DFT results

At the PET-OMAD-S (machine-learned potential) level, Al2NiSc [Cmcm] (under uniaxial strain of +2.4% in the [100] direction) shows an energy relative to the unstrained cell of 2.616 meV/atom and a uniaxial stress, positive in tension of 2.509 GPa. At the PBEsol level, HfNiRuZr [P4mm] shows a density of states within about 0.2 eV of the Fermi level of 0.762 states/eV per atom and a mean Fermi velocity of 3.741 10⁵ m/s. According to optB86b-vdW, Fe6In2Pb3Sn [Imm2] (remark: not the ground state) has a density of states within about 0.4 eV of the Fermi level of 0.755 states/eV per atom, a spin polarisation near the Fermi level of -34.09 % and a largest spin moment on one atom of 2.213 μB. At the PET-OMat-S (machine-learned potential) level, Ge2In2O7 [Fd-3m] (under uniaxial strain of +1.2% in the [110] direction) shows an energy relative to the unstrained cell of 0.854 meV/atom and a uniaxial stress, positive in tension of 2.055 GPa. At the HISS level, Ge2Mn2U [I4/mmm] (+1.2% isotropic strain within the (001) plane) shows a calculated band gap of 0.00 eV. In the lab, unstrained Ge2Mn2U (I4/mmm) shows a band gap of 0 eV (a metal, no gap). According to CHGNet 0.3.0 (machine-learned potential), CsLaSTe [R3m] (-3.6% isotropic strain within the (0001) plane) has a volume of 36.4 Å³/atom. According to WC, Co2Mo3Ni [P-6m2] has a density of states within about 0.2 eV of the Fermi level of 1.064 states/eV per atom, a spin polarisation near the Fermi level of -8.26 % and a largest spin moment on one atom of 0.568 μB. According to rev-vdW-DF2, Bi3SbSeTe5 [Pm] (+1% biaxial strain in (001), no Poisson relaxation) has an energy relative to the unstrained cell of 1.766 meV/atom and a mean in-plane stress, positive in tension of 0.848 GPa.